| compound | space group | system | method | result | experiment |
|---|---|---|---|---|---|
| Mg2PdSn2 | No. 141 | (001)-oriented surface, 14.7 Å film | vdW-DF2 | electronic density of states near the Fermi level (within about 0.2 eV) 0.444 states/eV per atom | - |
| Ca3MgAg2 | P4/mmm | neutral Mg vacancy, 24-atom cell, from the pure elements | GGA-PBEsol | ΔEf 0.7 eV | - |
| MnS2 | No. 166 | two-dimensional crystal, 2 layers | LDA | net spin moment 0.9 μB per atom | - |
| Rh3PtGa2 | No. 10 | neutral oxygen interstitial (O_i), 24-atom cell | SCAN | electronic density of states near the Fermi level (within about 0.4 eV) 0.630 states/eV per atom | - |
| ZrTi3Fe4H4 | No. 42 | - | SOGGA11 | ΔHf -0.3 eV/atom | - |
| NbTi2Si2C5 | No. 156 | neutral vacancy on the carbon sublattice (V_C) (next to 3 Nb and 1 Si), 30-atom cell | r²SCAN+SOC | electronic density of states near the Fermi level (within about 0.4 eV) 0.320 states/eV per atom | - |
| CdZn5SSe5 | No. 156 | neutral vacancy on the selenium sublattice (V_Se) (site 2 of 5), 36-atom cell, from the pure elements | r²SCAN | ΔEf 4.0 eV | - |
| Ti3Cr2C2N3 | No. 166 | neutral vacancy on the carbon sublattice (V_C), 40-atom cell | HSEsol | M_tot per cell 18.03 μB; largest local magnetic moment (spin contribution) 2.491 μB | - |
| FePt2Ni6 | No. 12 | (100)-oriented surface, 7.7 Å film | r²SCAN+rVV10 | electronic density of states near the Fermi level (within about 0.2 eV) 0.911 states/eV per atom; spin polarization near the Fermi level -67.62 %; largest local magnetic moment (spin contribution) 3.193 μB | - |
| Ga2Se2Te | No. 109 | scandium at the gallium position (Sc_Ga), 1 in 12 | GW (G0W0 from r²SCAN) | calculated largest gap near EF 2.954 eV; calculated highest occupied to lowest unoccupied eigenvalue gap 2.954 eV | - |
| Cd4Zn4SSe7 | No. 156 | neutral vacancy on the selenium sublattice (V_Se) (site 7 of 7), 48-atom cell | LC-ωPBE | calculated largest gap near EF 6.187 eV; calculated highest occupied to lowest unoccupied eigenvalue gap 6.187 eV | - |
| Ca2CuO3 | No. 71 | - | r²SCAN | a 3.248 Å; lattice parameter b 3.785 Å; lattice parameter c 12.10 Å; density ρ 4.281 g/cc; mean nearest-neighbour (NN) spacing 2.046 Å; closest atom–atom distance 1.892 Å | a = 3.259, b = 3.779, c = 12.239 Å (diffraction, on the paper's own axes), density = 4.28 g/cm³ (single crystal, directly measured density) |